Simulation summary

Q: What does HSE06 hybrid DFT give for Rb6OTe2 (space group Fm-3m)?
A: The calculated band gap Eg is 2.13 eV.

Task: estimate the PET-OMAD-S (machine-learned potential) result for In2BPSb2 (space group I-4m2).
Answer: modulus of rigidity (Hill average) 26.94 GPa, Hill-averaged Young's modulus 70.62 GPa, c11 95.00 GPa, c12 36.98 GPa, c13 49.87 GPa and c33 98.98 GPa

Q: What does r2SCAN meta-GGA give for CaO (space group P63/mmc)?
A: The softest optical mode frequency at q = 0 (negative if unstable) is 183.6 1/cm, the average high-frequency dielectric constant is 3.592, the directionally averaged long-wavelength refractive index is 1.895 and the optical anisotropy Δn (ne − no) is 0.034.
In experiments on CaO (Fm-3m), the refractive index is 1.837 (single crystal, at 589 nm, 298 K). In experiments on CaO (rocksalt, Fm-3m), the electronic permittivity is 3.33.

Task: estimate the r2SCAN meta-GGA result for NbAs (space group P-6m2).
Answer: in-plane ρ0 × λ (⊥ c) 66.48 10⁻¹⁶ Ω m² and (ρλ)_c 37.15 10⁻¹⁶ Ω m²

Task: estimate the r2SCAN meta-GGA result for ScInAl2N4 (space group P-4m2) (at 7.5 GPa).
Answer: volumetric strain -3.907 %

Q: What does r²SCAN+D3(BJ) give for Li3PS4 (space group I-42m) (on the lattice of Li3PSe4)?
A: The calculated direct band gap is 3.200 eV.

Task: estimate the optB88-vdW result for Rb2TlRhF6 (space group Fm-3m).
Answer: atomic volume 19.0 Å3/atom

Q: What does GGA-PBEsol give for ScZrGe (space group P4/nmm)?
A: The electron-phonon resistivity at 300 K is 47.7 μΩ cm.

Task: estimate the r2SCAN meta-GGA result for SrPbHf2O6 (space group Imm2).
Answer: longest Pb bond length in the first coordination shell 2.660 Å

Task: estimate the optB88-vdW result for NbWSe2Te2 (space group P-6m2).
Answer: softest optical mode frequency at q = 0 (negative if unstable) 20.64 1/cm

Task: estimate the r²SCAN0 result for GaAl2N3 (space group P3m1).
Answer: calculated band gap Eg 5.37 eV
Experiment gives GaAl2N3 (alloy, P63mc) a band gap of 4.87 eV (film, optical transmittance and reflectance).

Task: estimate the TM result for Cd5MgSTe5 (space group P3m1).
Answer: electron effective mass m* 0.13 mₑ

Q: What does r2SCAN meta-GGA give for Ta3In (space group Pm-3n)?
A: The unit-cell parameter a is 5.299 Å, the ρ is 14.68 g/cm³ and the avg. NN distance rNN is 2.728 Å.

Task: estimate the r²SCAN+rVV10 result for MoCl6 (space group R-3) (at 8 GPa).
Answer: unit-cell parameter a 5.562 Å, lattice parameter c 15.39 Å, ρ 3.728 g/cm³, avg. NN distance rNN 2.269 Å and avg. 1NN shell distance (Cl site) 2.269 Å

Q: What does PBEsol+D3 give for GaAlSTe2 (space group Cc)?
A: The atomic volume is 27.1 Å3/atom.

Task: estimate the r2SCAN meta-GGA result for HgPbS2 (space group P-4m2).
Answer: electron effective mass m* 0.28 mₑ